First-principles data

Nb<sub>2</sub>V<sub>2</sub>Pt in P2/m, 1 + 1 superlattice; r²SCAN; mean density of states in a window of roughly ±0.4 eV centred on E<sub>F</sub> 1.087 states/eV per atom
FePtNiCu in I-4m2; PBEsol+SOC; mean density of states in a window of roughly ±0.4 eV centred on E<sub>F</sub> 0.660 states/eV per atom; maximum spin magnetic moment on a single atom 2.967 μ_B; magnitude of the largest atomic orbital magnetic moment 0.080 μ_B
FePdNi<sub>4</sub> in P-3m1, 1 + 1 superlattice; PBEsol+SOC; mean density of states in a window of roughly ±0.4 eV centred on E<sub>F</sub> 1.358 states/eV per atom; maximum spin magnetic moment on a single atom 2.548 μ_B; magnitude of the largest atomic orbital magnetic moment 0.063 μ_B
PtAuNiGa in P4/nmm, 1 + 1 superlattice; r²SCAN; mean density of states in a window of roughly ±0.4 eV centred on E<sub>F</sub> 0.607 states/eV per atom
D03 Fe<sub>3</sub>Ge; HLE17; mean density of states in a window of roughly ±0.4 eV centred on E<sub>F</sub> 0.845 states/eV per atom; near-E<sub>F</sub> spin polarization -60.05 %; maximum spin magnetic moment on a single atom 2.613 μ_B [experiment: Fe3Ge (Pm-3m): ordered moment 2.2 μB (for Fe, magnetization and Mossbauer spectroscopy)]
Sc4ZrTiO2 in P-3m1, 2 + 2 superlattice; GGA-PBEsol; mean density of states in a window of roughly ±0.4 eV centred on E<sub>F</sub> 0.911 states/eV per atom
AgCu<sub>2</sub> in Cmcm; r²SCAN; mean density of states in a window of roughly ±0.4 eV centred on E<sub>F</sub> 0.287 states/eV per atom
HfTiZnN in P2/m, 1 + 1 superlattice; WC; mean density of states in a window of roughly ±0.4 eV centred on E<sub>F</sub> 0.509 states/eV per atom
LaRh2Si2N in I4/mmm; r²SCAN; mean density of states in a window of roughly ±0.4 eV centred on E<sub>F</sub> 0.367 states/eV per atom
Ni<sub>3</sub>Pt in I4/mmm; HSE; mean density of states in a window of roughly ±0.4 eV centred on E<sub>F</sub> 0.422 states/eV per atom; near-E<sub>F</sub> spin polarization -52.35 %; maximum spin magnetic moment on a single atom 1.081 μ_B
CdZn<sub>2</sub>BiSb in P3m1, 3 + 3 superlattice; r²SCAN-L; mean density of states in a window of roughly ±0.4 eV centred on E<sub>F</sub> 0.287 states/eV per atom
IrGa<sub>2</sub> in C2/m; TM; mean density of states in a window of roughly ±0.4 eV centred on E<sub>F</sub> 0.262 states/eV per atom